Bi2S3 in P2_1/c, No. 14
functional: r2SCAN+rVV10
mean atomic volume: 25.6 Å3/atom
experiment: Bi2S3 (Pnma): volume = 24.91 Å³/atom (diffraction)

Ruddlesden-Popper Ba2PbO4
functional: HSE06
mean atomic volume: 17.6 Å3/atom
experiment: volume = 17.53 Å³/atom (diffraction)

MgTiN2 in R-3m, No. 166
functional: r²SCAN
mean atomic volume: 9.8 Å3/atom

ordered Mg0.5Zn0.5Se in P-4m2, No. 115
functional: r²SCAN
mean atomic volume: 24.4 Å3/atom

beta-InSe in P63/mmc
functional: rev-vdW-DF2
mean atomic volume: 29.6 Å3/atom

AgTiF6 in P-1, No. 2
functional: r2SCAN+U
mean atomic volume: 13.9 Å3/atom
experiment: volume = 14.10 Å³/atom (diffraction)

orthorhombic Bi2SiO5 in Cmc2_1, No. 36
functional: r2SCAN+rVV10
mean atomic volume: 13.7 Å3/atom

TaMo3 in Fm-3m, No. 225
functional: r²SCAN
mean atomic volume: 16.1 Å3/atom

Zr3C2N in P-3m1, No. 164
functional: r²SCAN
mean atomic volume: 12.8 Å3/atom

Ba3V4O13 in C2/c, No. 15
functional: r2SCANh
mean atomic volume: 16.8 Å3/atom
experiment: volume = 16.68 Å³/atom (diffraction)

YSc3O6 in Ia-3
functional: r2SCAN+rVV10
mean atomic volume: 12.5 Å3/atom

LuRh in Pm-3m, No. 221
functional: r²SCAN
mean atomic volume: 18.5 Å3/atom
experiment: volume = 18.50 Å³/atom (diffraction)

MoO(PO4) in P4/n, No. 85
functional: r2SCAN+U+rVV10
mean atomic volume: 11.4 Å3/atom
experiment: MoO(PO4) (Cc): volume = 12.23 Å³/atom (300 K, diffraction)

Bi3AsTe6 in R3m, No. 160
functional: rev-vdW-DF2
mean atomic volume: 33.1 Å3/atom

LuZn3P3 in P6_3/mmc, No. 194
functional: HSE06
mean atomic volume: 19.3 Å3/atom

BaS3 in P-42_1m, No. 113
functional: r²SCAN
mean atomic volume: 25.2 Å3/atom
experiment: BaS3 (P21212): volume = 24.16 Å³/atom (diffraction)

Li2TaN2F in P-3m1, No. 164
functional: optB86b-vdW
mean atomic volume: 9.9 Å3/atom

CoTe6O13 in R-3, No. 148
functional: r2SCAN+U
mean atomic volume: 14.4 Å3/atom
experiment: volume = 14.15 Å³/atom (298 K, diffraction)

SrBi6V4O20 in P-1
functional: r²SCAN
mean atomic volume: 14.9 Å3/atom

Sc5Mo2C7 in Immm
functional: r²SCAN
mean atomic volume: 11.6 Å3/atom

Pr4CoNi in Pmc2_1, No. 26
functional: r²SCAN
mean atomic volume: 26.4 Å3/atom

Sc4OsPt3 in P4/mmm, No. 123
functional: r²SCAN
mean atomic volume: 17.3 Å3/atom

AgGaGeSe4 in I-4
functional: r²SCAN
mean atomic volume: 25.5 Å3/atom

Hf4PdC3 in P63/mmc
functional: r2SCAN+rVV10
mean atomic volume: 14.0 Å3/atom

Li5Cu2Ni3O10 in P-1
functional: r²SCAN
mean atomic volume: 8.4 Å3/atom

ZrAg2 in I4/mmm, No. 139
functional: r²SCAN
mean atomic volume: 18.9 Å3/atom

ScBC in P6_3/mmc, No. 194
functional: r²SCAN
mean atomic volume: 8.9 Å3/atom

La2ZnO4 in Pnma
functional: r2SCANh
mean atomic volume: 17.2 Å3/atom

GeTe2 in P-3m1
functional: r2SCAN+rVV10
mean atomic volume: 27.2 Å3/atom

Mn6Ni16Si7 in Fm-3m
functional: r²SCAN
mean atomic volume: 11.6 Å3/atom
experiment: volume = 11.96 Å³/atom (diffraction)

Sc4SbTe3 in P6_3/mmc, No. 194
functional: r2SCAN+D4
mean atomic volume: 25.4 Å3/atom

Nb2Cr2C3 in R-3m, No. 166, spin-paired calculation
functional: r²SCAN
mean atomic volume: 10.8 Å3/atom